{"formula": "Ti-Rh compound TiRh7", "sg": "Fm-3m", "xc": "PBEsol", "D(E) averaged from about 0.2 eV below to about 0.2 eV above EF [states/eV per atom]": 0.854, "Voigt–Reuss–Hill shear modulus [GPa]": 165.2, "Young's modulus (Voigt–Reuss–Hill average) [GPa]": 413.9, "C11 [GPa]": 437.1, "C12 [GPa]": 199.9, "C44 [GPa]": 206.2}
{"formula": "ZrWSn2S8", "sg": "C2/m", "xc": "r²SCAN", "formation energy [eV/atom]": -0.79}
{"formula": "AgPCO", "sg": "P21/m", "xc": "rVV10", "remark": "without LO-TO splitting", "top zone-centre optical mode [cm⁻¹]": 1886}
{"formula": "scheelite-type scandium vanadate", "xc": "HSE06", "theoretical energy band gap [eV]": 3.98, "experiment": "ScVO4 (I41/amd): optical gap = 3.49 eV (77 K, lowest band of the luminescence excitation spectrum)"}
{"formula": "As2Ga3In2Sb3", "sg": "R3m", "xc": "PBEsol", "remark": "without LO-TO splitting", "top zone-centre optical mode [cm⁻¹]": 245}
{"formula": "AgInSTe", "sg": "Cc", "xc": "DSH", "theoretical energy band gap [eV]": 1.46}
{"formula": "SiN2", "sg": "Pa-3", "case": "-2.4% biaxial strain in the (001) plane", "xc": "r²SCAN", "volume [Å3/atom]": 7.0}
{"formula": "Li-Zr-Ir-Ni compound LiZrIrNi", "sg": "F-43m", "xc": "SevenNet-l3i5 (machine-learned potential)", "Voigt–Reuss–Hill shear modulus [GPa]": 31.56, "Young's modulus (Voigt–Reuss–Hill average) [GPa]": 87.75, "C11 [GPa]": 152.4, "C12 [GPa]": 123.6, "C44 [GPa]": 53.00, "Poisson's ratio from the Hill-averaged bulk and shear moduli": 0.390}
{"formula": "Mg3HgS4", "sg": "Cmmm", "case": "+3.6% shear strain between [100] and [010]", "xc": "PBEsol", "remark": "without LO-TO splitting", "top zone-centre optical mode [cm⁻¹]": 320}
{"formula": "Ga2AlIn2Sb5 (gallium aluminum indium antimonide)", "sg": "R3m", "xc": "r²SCAN", "density ρ [g/cc]": 5.301, "mean NN distance [angstrom]": 2.705, "unit-cell edge length a [angstrom]": 4.460, "unit-cell edge length c [angstrom]": 54.81, "average In-site bond length (4 nearest neighbors) [angstrom]": 2.792}
{"formula": "GeSi2VW2", "sg": "Cmmm", "xc": "r²SCAN", "D(E) averaged from about 0.2 eV below to about 0.2 eV above EF [states/eV per atom]": 0.641, "orientationally averaged unscreened plasma frequency [eV]": 6.519, "ρ0λ averaged over transport directions [10⁻¹⁶ Ω m²]": 7.515}
{"formula": "Zr-Co-Ni-Pd compound Zr2Co2NiPd", "sg": "C2/m", "xc": "HISS", "theoretical energy band gap [eV]": 0.00}